## 3R-WSe2
GGA-PBEsol results
calculated E_gap: 0.85 eV
measured: WSe2 (phase not stated): band gap = 1.2 eV (layer-type structure)

## CsTlCl3 (space group Fm-3m)
HSE06@PBE results
calculated E_gap: 1.64 eV
measured: CsTlCl3 (perovskite): optical gap = 2.5 eV (approximate)

## HfZrO4 (space group P21/c)
HSE06@PBE results
calculated E_gap: 5.59 eV

## SiSn (space group P-3m1)
rSCAN results
calculated E_gap: 0.00 eV

## BaCaZr2O6 (space group Amm2)
HSE06@PBE results
calculated E_gap: 5.29 eV

## NaLiSe2 (space group P3m1), P3m1 ordering, 50% unlike pairs
PBE+D3(BJ) results
calculated E_gap: 0.36 eV

## Ba3SO6, nanosheet
GGA-PBEsol results
calculated E_gap: 3.12 eV

## YAl3O6 (space group R3), -3.6% uniaxial strain along [0001]
GGA-PBEsol results
calculated E_gap: 4.83 eV

## α-cristobalite SiO2 (space group P43212), at 5 GPa
HSEsol results
calculated E_gap: 7.55 eV
measured: SiO2 (quartz, P3121) at ambient pressure: band gap = 9.0 eV (approximate)

## Y3Pd4 (space group R-3), +4.5% strain along the [0001] axis, no transverse cell relaxation
GGA-PBEsol results
calculated E_gap: 0.00 eV

## CrSi2 (space group P6422), +2.4% uniaxial strain along [0001]
rSCAN results
calculated E_gap: 0.58 eV
measured: unstrained CrSi2 (P6222): band gap = 0.35 eV

## Mg2GeSiO6 (space group R3), R3 order with 25% unlike pairs
PBE+D3 results
calculated E_gap: 4.42 eV

## Ag2TaAsO6 (space group R-3)
r²SCAN results
calculated E_gap: 2.20 eV

## GaAlN2 (space group Cm)
GGA-PBEsol results
calculated E_gap: 2.84 eV

## MgCd5S3Se3 (space group P3m1)
GGA-PBE results
calculated E_gap: 0.83 eV

## YGaAl2N4 (space group C2/m)
GGA-PBEsol results
calculated E_gap: 1.78 eV

## NaBiTi2O6 (space group P4mm)
optB88-vdW results
calculated E_gap: 2.37 eV
measured: Bi0.5Na0.5TiO3 (rhombohedral perovskite, R3c): band gap = 3.3 eV

## gamma-Si3N4 (space group Fd-3m), +1% biaxial strain in the (001) plane, other dimensions held
HSE06@PBE results
calculated E_gap: 4.50 eV
measured: unstrained Si3N4 (c (cubic), Fd-3m): band gap = 4.8 eV

## Ge2SbGaTe5 (space group P3m1)
LDA (VWN) results
calculated E_gap: 0.00 eV

## ZrSiO4 (space group Cmmm)
MS2 results
calculated E_gap: 1.76 eV
measured: ZrSiO4 (phase not stated): band gap = 6.5 eV

## Ti2NbCo4Al5 (space group Pm)
GGA-PBE results
calculated E_gap: 0.00 eV

## HfZr3S8 (space group P-43m)
HSE06@PBE results
calculated E_gap: 2.09 eV

## GeSiC2 (space group P3m1)
GGA-PBE results
calculated E_gap: 1.69 eV

## Ba2SrSn3O9 (space group P4/mmm), under biaxial strain of -3% in the (001) plane
HSE06@PBE results
calculated E_gap: 3.34 eV